K3AlH6 (space group P2_1/c, monoclinic) / DFT-r2SCAN / net moment 0.00 μB/atom
Ti2Rh (space group I4/mmm, tetragonal) / DFT-r2SCAN / surface energy of the lowest termination of the easiest face 2.29 J/m² / work function of the lowest termination of the easiest face 4.23 eV
Cs2LiAl3F12 (space group R-3m, rhombohedral) / DFT-r2SCAN / calculated band gap 8.32 eV
B19 WIr, (101) face / DFT-r2SCAN / surface energy 3.47 J/m2
Cs2PtF4 (space group P4/mmm, tetragonal) / r2SCAN+rVV10 / volume 23.6 Å³/atom
TiSiSe (space group I4/mmm, tetragonal), (001) face / r2SCAN+rVV10 / work function 5.04 eV
GaCl (space group Cmcm) / r2SCAN+rVV10 / energy of formation -0.79 eV/atom
In2TiO5 (space group C2/m) / DFT-r2SCAN / energy of formation -2.39 eV/atom
SnS with 35% SnSe, doped with 10^19.2 cm⁻³ Na, grown at 200 °C with anion share 1 / r2SCAN / log10 of the holes per cm³ 19.24 / acceptor level 0.00128 eV / supersaturation -0.112 eV
PbMgF6 (space group R-3, rhombohedral) / r2SCAN+rVV10, averaged at 300 K / mean hole mass 7.01 mₑ
K2CdZnP2 (space group P-6m2, hexagonal) / DFT-HSE06 / calculated least direct gap 0.96 eV
Y2GeI2 (space group R-3m, rhombohedral) / optB86b-vdW / net moment 0.00 μB/atom
L21 Ni2HfGa / DFT-r2SCAN / volume 13.7 Å³/atom; vs measured: volume = 13.81 Å³/atom (diffraction)
CsTa3Se6 (space group P31m, trigonal) / DFT-PBE / volume 31.4 Å³/atom
UO2Br2 (space group Cmce), (100) surface / band alignment in G0W0 (on r2SCAN's bands) / ionisation energy by G0W0 9.22 eV / electron affinity by G0W0 at the most stable face 4.52 eV
TlHf2Te4 (space group R3m, rhombohedral) / r2SCAN+rVV10 / energy of formation -0.81 eV/atom
PbHfF6 (space group Cmme) / DFT-r2SCAN / volume 14.0 Å³/atom
KPdTe (space group P4/nmm, tetragonal) / r2SCAN+rVV10 / net moment 0.00 μB/atom
Ba2PbZrO6 (space group Fm-3m, cubic), element: O, temperature: 1200, vacancies: 2 / PET-MAD corrected by r2SCAN, by classical dynamics (remark: an upper limit) / log10 of O's tracer diffusion coefficient (or its upper limit) at 1200 K with 2% of its sites empty, in dynamics under a potential corrected by DFT -6.82 cm²/s / log ionic conductivity of O (or its upper limit) at 1200 K with 2% of its sites empty -1.88 log₁₀ of S/cm
AlB2-type ZrB2 / r2SCAN+rVV10 / volume 10.2 Å³/atom; vs measured: volume = 10.18 Å³/atom (diffraction)
KCu5Te4 (space group I4mm, tetragonal) / r2SCAN+rVV10 / volume 22.1 Å³/atom
cubic UN, (100) face / DFT-PBE / work function 2.49 eV; vs measured: UN (Fm-3m): work function = 3.1 eV (thermionic emission)
Cu2O, doped with 10^16 cm⁻³ Li, grown at 1100 °C with anion share 1 / HSE06 with PBEsol spin-orbit shift / acceptor level 0.145 eV
PbSe2 (space group I4/mcm, tetragonal), (001) face / r2SCAN+rVV10 / surface energy 0.45 J/m2